DFT results

HSE06 run on monoclinic tungsten trioxide (space group #14), +3.6% shear strain between [001] and [010] finished: calculated electronic band gap = 3.08 eV; vs measured: unstrained WO3 (phase not stated): band gap 2.8 eV (orthorhombic)
r2SCAN run on rhombohedral LaBiAl₂O₆ (space group #146), +1% biaxial strain in the (0001) plane finished: volume = 11.1 Å^3/atom
PBEsol run on Pd3NaAg2O6 (space group P2/m) finished: density of electronic states g(E) within roughly 0.4 eV on either side of the Fermi level = 0.425 states/eV per atom, shear modulus (VRH average) = 16.09 GPa, E_Hill = 46.07 GPa, polycrystalline Poisson's ratio ν (Hill average) = 0.432, polycrystalline longitudinal sound velocity = 4.439 km s⁻¹, transverse wave speed cT in a polycrystalline solid = 1.538 km s⁻¹
vdW-DF-cx run on orthorhombic IrAg₅ (space group #65) finished: ΔHf = 0.27 eV per atom
MACE-MPA-0 (machine-learned potential) run on monoclinic Li₂HgGeS₂Te₂ (space group #5) finished: wavenumber of the lowest-lying optical phonon at the Brillouin zone centre (negative if imaginary) = 26.59 cm^-1
HSEsol run on rhombohedral Hf₂Ti₃Pt (space group #166) (remark: without LO-TO splitting) finished: top zone-centre optical mode = 383 cm^-1
SevenNet-0+D3(BJ) (machine-learned potential) run on rhombohedral LiYTeSe (space group #160) finished: volume = 24.5 Å^3/atom
r2SCAN+SOC run on monoclinic nickel phosphorus triselenide (space group #12) (remark: not the ground state) finished: calculated electronic band gap = 0.38 eV; vs measured: optical gap 1.2 eV
PET-MAD-S 1.6 (machine-learned potential) run on ZrAg3 (space group P63/mmc) finished: elastic tensor component C11 = 94.68 GPa, elastic tensor component C12 = 155.4 GPa, elastic tensor component C13 = 73.95 GPa, elastic tensor component C33 = 178.9 GPa, elastic tensor component C44 = 35.00 GPa
WC+SOC run on CoInSi (space group P21/m), +3% biaxial strain in the (010) plane finished: density of electronic states g(E) within roughly 0.2 eV on either side of the Fermi level = 0.543 states/eV per atom
LDA run on monoclinic LiSeS₇ (space group #8) finished: volume = 19.3 Å^3/atom
GFN1-xTB (tight binding) run on rhombohedral GaAl₆P₄As₃ (space group #160), -1% biaxial strain in the (11-20) plane finished: strain-induced change in total energy = 1.829 meV per atom, half-trace of the in-plane stress tensor (compression negative) = -1.364 GPa
HISS run on monoclinic Ga₄AlAs₃N₂ (space group #5), at 16 GPa (remark: without LO-TO splitting) finished: top zone-centre optical mode = 723 cm^-1
HSE06 run on orthorhombic copper germanium selenide, +0.5% biaxial strain in the (001) plane finished: volume = 21.9 Å^3/atom; vs measured: unstrained Cu2GeSe3 (Cc): volume 21.48 Å³/atom (293 K, diffraction)
PBEsol run on Pd2Si (space group R-3m) finished: ρ × λ (directional average) = 12.86 10⁻¹⁶ Ω m², product of resistivity and electron mean free path in the ab plane = 12.46 10⁻¹⁶ Ω m², c-axis resistivity–mean free path product = 13.75 10⁻¹⁶ Ω m², relative total energy (P-62m phase taken as zero) = 100.2 meV per atom, polycrystalline Poisson's ratio ν (Hill average) = 0.344, polycrystalline longitudinal sound velocity = 5.338 km s⁻¹
PBEsol run on monoclinic CrAgSe₄ (space group #10) finished: ΔHf = -0.20 eV per atom
LDA run on CoWF6 (space group R-3), on the lattice of MnWF6 finished: total magnetic moment per atom = 0.12 μ_B/atom
LDA run on rhombohedral Sc₂SeTe₂ (space group #166), +2.25% shear strain between [1-100] and [11-20] finished: density of electronic states g(E) within roughly 0.2 eV on either side of the Fermi level = 0.065 states/eV per atom, strain-induced change in total energy = 1.465 meV per atom, shearing stress (τ) = 0.804 GPa
PET-OMat-S (machine-learned potential) run on orthorhombic AlB₂N₃ (space group #36) finished: volume = 7.3 Å^3/atom
r2SCAN run on tetragonal MgTiPt₆ (space group #123) finished: ΔHf = -0.83 eV per atom
HSE06 run on Ca2AgCd (space group Fm-3m) finished: ΔHf = -0.27 eV per atom
PBEsol run on tetragonal Pt₅GaP (space group #123), -4.5% uniaxial strain along [110] finished: volume = 14.6 Å^3/atom
HSE06 run on orthorhombic Na₃SrCa₂AsSb₂ (space group #38) finished: volume = 28.5 Å^3/atom
r2SCAN run on Fr2K4I4BrCl (space group Cm) finished: ΔHf = -1.90 eV per atom